DFT results

| crystal | space group | theory | volume per atom [Å³ per atom] | experiment |
|---|---|---|---|---|
| HfCuKSe3 | P21/m | DFT (r2SCAN) | 25.3 | - |
| Nb10TiFeCa8Tl4O39 | P1 | r²SCAN+U | 14.1 | - |
| TaS2Cl2 | C2/m | r²SCAN+D4 | 21.9 | - |
| ScRbTe2 | P-3m1 | r²SCAN+rVV10 | 33.9 | - |
| Cs3Sr2Ta3O10 | P21/m | r²SCAN+rVV10 | 22.8 | - |
| Zn3Ge5Te9 | P3m1 | r²SCAN+rVV10 | 27.5 | - |
| AgKSe | P63/mmc | r²SCAN+rVV10 | 26.4 | AgKSe (P4/nmm): volume 25.84 Å³/atom (diffraction) |
| In2B3N3Se3 | P2 | hybrid DFT (HSE06) | 26.6 | - |
| CaY4Cu4Zn | P4/m | DFT (r2SCAN) | 21.4 | - |
| ZrMgY2O6 | P21/c | hybrid DFT (HSE06) | 12.2 | - |
| Sr19O20 | P4/nnc | DFT (r2SCAN) | 17.3 | - |
| DyLi3As2 | P-3m1 | DFT (r2SCAN) | 17.4 | - |
| Co4SrSi2 | P4/nmm | DFT (r2SCAN) | 15.9 | - |
| lammerite (Cu3As2O8) | - | DFT (r2SCAN) | 11.4 | volume 11.37 Å³/atom (diffraction) |
| ZnSn5P6O24 | R3 | DFT (r2SCAN) | 13.3 | - |
| WY6O12 | R-3 | r²SCAN+rVV10 | 13.4 | volume 13.45 Å³/atom (diffraction) |